At the GFN1-xTB (tight binding) level, In2Ga3AlP6 (indium gallium aluminum phosphide) (space group P3m1) shows a volume of 23 Å³/atom.
According to WC, fcc platinum has a volume of 15 Å³/atom. Measurements on it find a volume of 15.09 Å³/atom (diffraction).
At the PET-OMat-S (machine-learned potential) level, Ge3PbSiSn7 (space group P3m1) shows a volume of 32 Å³/atom.
According to r²SCAN, L12 Rh3Ti (under uniaxial strain of +3% in the [001] direction) has a volume of 14 Å³/atom. As measured, unstrained Rh3Ti (Pm-3m) has a volume of 13.96 Å³/atom (diffraction).
At the GGA-PBEsol level, BaY2O4 (space group Fd-3m) (+0.75% biaxial strain in the (110) plane) shows a volume of 17 Å³/atom.
At the optB86b-vdW level, CdHg3O4 (space group Pm) (-1% biaxial strain in the (010) plane) shows a volume of 16 Å³/atom.
At the r²SCAN level, LiSrCuF6 (space group P312) (+2.25% uniaxial strain along [1-100]) shows a volume of 13 Å³/atom.
At the LDA level, ε-FeSi-type nickel monosilicide shows a volume of 11 Å³/atom. In the lab, NiSi (Pnma) shows a volume of 12.15 Å³/atom (diffraction).